Calculated properties

Within r²SCAN, CdI2-type HfS2 (+2% biaxial strain parallel to (0001), zero out-of-plane strain) is found to have a theoretical band gap Eg of 1.10 eV. When unstrained HfS2 (1T layered, P-3m1) is measured, the band gap is 2.0 eV.
Within LDA, ScPS4 (space group I-4, tetragonal) is found to have a static εr of 16.3.
Within r²SCAN, SiC (space group P-6m2, hexagonal) is found to have a density of states within about 0.2 eV of the Fermi energy of 0.259 states/eV per atom, a mean Fermi velocity ⟨vF⟩ of 11.47 10⁵ m/s and a ΔE (vs. Pmma phase) of 967.6 meV atom⁻¹.
ScCu2InO4 (space group C2/m, monoclinic) (biaxially strained by -1% in the (001) plane) was studied in LDA, where its maximum first-shell In–neighbour separation r_max equals 2.181 Å and its strain component in the direction normal to (001) equals 1.187 %.
ZrSiO4 (space group F-43m, cubic) was studied in PET-MAD-S 1.6+D3(BJ) (machine-learned potential), where its bulk modulus equals 106 GPa. Measurements on ZrSiO4 (zircon, I41/amd) find a bulk modulus of 227 GPa (single crystal, linear P-V fit, static compression XRD).
Within PBE+D3, In3Al3PAs5 (space group P3m1, trigonal) (remark: doubtful: it includes the strain energy of another functional's geometry) is found to have a ΔEf of -0.34 eV atom⁻¹.
Within PBE, SnSi3C2Ge2 (space group Cm) (-0.5% biaxial strain in the (010) plane) is found to have a maximum first-shell Ge–neighbour separation r_max of 3.062 Å and a strain component in the direction normal to (010) of 0.157 %.
Mn2Fe2PdNi3 (space group Pmmm, orthorhombic) (uniaxially strained by +0.75% along [010]) was studied in PBE, where its lattice constant a equals 3.534 Å, its lattice parameter b equals 3.804 Å, its unit cell dimension c equals 7.441 Å, its theoretical density equals 8.369 g cm⁻³, its average nearest-neighbor distance equals 2.534 Å and its minimum first-shell distance around Ni equals 2.500 Å.